Computed values

Formula & Symmetry & System & Functional & Mean atomic volume [Å^3/atom] & expt. \\
\hline
Ga$_{3}$PAs$_{2}$ & Cc, No. 9 & - & DFT-PBEsol & 21.8 & - \\
14H-SiC & P3m1, No. 156 & -1.6% isotropic strain within the (0001) plane & GFN1-xTB (tight binding) & 11.0 & unstrained SiC (P3m1): volume = 10.35 Å³/atom (diffraction) \\
InAlPAs & P3m1, No. 156 & - & RPBE & 25.5 & - \\
rhombohedral Ga$_2$InAlS$_6$ & No. 146 & -1.5% [11$\bar{2}$0] uniaxial strain & DFT (LDA) & 18.2 & - \\
MnPtPd2Ni4 & P4mm & - & DFT-r2SCAN & 12.8 & - \\
ZrVO$_{4}$ & Pmc2$_{1}$, No. 26 & ISPIN = 1 & DFT-r2SCAN & 17.4 & - \\
CrPAs & C2/m, No. 12 & - & DFT-PBEsol & 13.4 & - \\
filled skutterudite LaFe$_{4}$P$_{12}$ & - & uniaxial strain ∥ [111]: -0.8% & DFT-PBE & 14.1 & unstrained LaFe4P12 (Im-3): volume = 14.13 Å³/atom (diffraction) \\
TaNbCN & Pmm2, No. 25 & - & DFT-r2SCAN & 11.1 & - \\
AuNiS2 & R-3m & - & DFT-PBEsol & 16.7 & - \\
Sr$_{2}$CaTi$_{2}$O$_{7}$ & I4mm, No. 107 & - & MACE-MPA-0+D3(BJ) (machine-learned potential) & 12.7 & - \\
Pb$_{2}$TiRuO$_{6}$ & Pmm2, No. 25 & +1.6% isotropic strain within the (001) plane & MACE-MPA-0 (machine-learned potential) & 13.0 & - \\